DFT results

formula	symmetry	case	theory	remark	result	experiment
rhombohedral MgCd2ZnTe4	R3m	-2.25% biaxial strain in (0001), no Poisson relaxation	r²SCAN	-	mean nearest-neighbour distance 2.718 Å; d_min(Cd–first shell) 2.772 Å; longest Cd bond length in the first coordination shell 2.800 Å	-
rhombohedral Sc6TeO12	R-3	under 8 GPa pressure	r²SCAN	-	median optical excitation energy 8.899 eV	-
trigonal MgCdZn4O6	P3	+3% biaxial strain in (0001), no Poisson relaxation	GW (G₀W₀@r2SCAN)	-	calculated smallest direct gap 2.357 eV	-
tetragonal Hg3S2Se	P-4m2	-	MACE-MPA-0 (machine-learned potential)	-	C44 21.94 GPa; VRH Poisson's ratio 0.358; longitudinal sound velocity vl (polycrystalline) 2.965 km/s; transverse elastic wave velocity in the polycrystal 1.394 km/s; Debye characteristic temperature from elastic data 153.1 K	-
tetragonal GeS2	P42/nmc	-	HSE06+D3	-	atomic volume 23.0 A^3/atom	GeS2 (I-42d): volume 22.88 Å³/atom (diffraction)
wolframite-type InTaO4	-	+2% biaxial strain in (010), no Poisson relaxation	PBEsol	-	photon energy at which the absorption coefficient reaches 10 μm⁻¹ 3.841 eV; R(589 nm) 16.93 %; index of refraction n for 589 nm light 2.398; 589 nm extinction coefficient 0.000; index of refraction n for 193 nm light 1.689; 193 nm extinction coefficient 1.510	-
rhombohedral Cs4Na4Tl4BiSb3	R3m	-	PBEsol	-	atomic volume 38.2 A^3/atom	-
cubic VNiCoGa	F-43m	-	N12	-	magnetic moment per atom 0.24 μB/atom	-
triclinic W2Rh2CoAl5	P1	P1 configuration	optPBE-vdW	doubtful: it includes the strain energy of another functional's geometry	relative energy vs. C2/m ordering -1.491 meV atom⁻¹	-
cubic Cs2TlAlCl6	Fm-3m	at the lattice parameters of Cs2TlRhCl6	HSE06	-	bulk elastic modulus 23 GPa	-
Zr3TaNb8	R3m	+1% biaxial strain in the (10-10) plane	PET-OMat-S (machine-learned potential)	-	atomic volume 20.1 A^3/atom	-
CuAsSeTe	R-3m	-	LDA	doubtful: the gap is so narrow that the bands may be crossed or inverted	calculated band gap 0.12 eV	-
K2AsGeH	P21/m	on the lattice of Rb2AsGeH	HSE06	-	calculated smallest direct gap 0.902 eV	-
Co2FeGa	Fm-3m	-	PET-OMat-S (machine-learned potential)	-	atomic volume 11.7 A^3/atom	volume 11.80 Å³/atom (diffraction)
CoRu2Sb	Fm-3m	-	SevenNet-0 (machine-learned potential)	-	E_form 0.15 eV/atom	-
rhombohedral Sc3VCo4	R-3m	at the lattice parameters of Sc3VRu4	PBEsol+DMFT	-	maximum dynamically screened moment of a d shell in the paramagnetic state 0.690 Bohr magnetons; max. instantaneous d moment 2.092 Bohr magnetons; effective mass enhancement 1.957	-
orthorhombic MoIr2Co	Amm2	-	WC	-	electronic density of states near the Fermi level (within about 0.2 eV) 0.754 states/eV per atom; degree of spin polarisation around EF 4.70 %; largest local spin magnetic moment μ_spin 0.645 Bohr magnetons	-
cubic Ca2FeMoO6	Fm-3m	-	WC	doubtful: it includes the strain energy of another functional's geometry	E_form -2.26 eV/atom	-
trigonal Rh4NiPt5	P3m1	-	PET-OMat-S (machine-learned potential)	-	GH 50.00 GPa; Young's modulus (Voigt–Reuss–Hill average) 139.8 GPa; C11 352.8 GPa; C12 179.2 GPa; C13 166.9 GPa; C33 330.1 GPa	-
monoclinic In2Ga3AlAs6	C2	C2 chemical order, 36% hetero-pairs	r²SCAN	-	relative energy vs. C222 ordering -1.485 meV atom⁻¹	-
Sb3Al5PAs7	Pm	-	PBEsol	-	E_form -0.09 eV/atom	-
monoclinic Bi2YInO6	Pc	+2.4% biaxial strain in (001), no Poisson relaxation	HSE06	-	calculated smallest direct gap 4.281 eV	-
Nb6WSi	Pm-3	-	r2SCAN+rVV10	-	atomic volume 17.0 A^3/atom	-
monoclinic AgGa3AsPSe2	P2	P2 configuration	PET-OMAD-S (machine-learned potential)	-	atomic volume 22.8 A^3/atom	-
AgSeO3	P21/m	-	PBEsol+D3(BJ)	doubtful	electron band mass 2.56 mₑ	-
ZrTiMoO6	Cm	-	HSE06	-	largest local spin magnetic moment μ_spin 1.696 Bohr magnetons	-
IrIn6O12	R-3	-	r²SCAN	-	E_form -1.57 eV/atom	-
Ag2CdGeS2Se2	Fmm2	-	MACE-MPA-0+D3(BJ) (machine-learned potential)	-	softest optical mode frequency at q = 0 (negative if unstable) 25.15 cm-1	-
rhombohedral Ga2O6BrCl	R3m	-	PBEsol	-	softest optical mode frequency at q = 0 (negative if unstable) 30.71 cm-1; mean clamped-ion dielectric constant 3.882; directionally averaged long-wavelength refractive index 1.970; optical birefringence (extraordinary minus ordinary) -0.229	-
trigonal Mg8S5Se2Te	P3m1	-	sX-LDA	-	calculated band gap 1.48 eV	-
RuCo3Ni	Imm2	-	PBEsol+DMFT	-	calculated band gap 0.00 eV	-
monoclinic MnCoNiAu6	Cm	-	r2SCAN+rVV10	-	calculated band gap 0.00 eV	-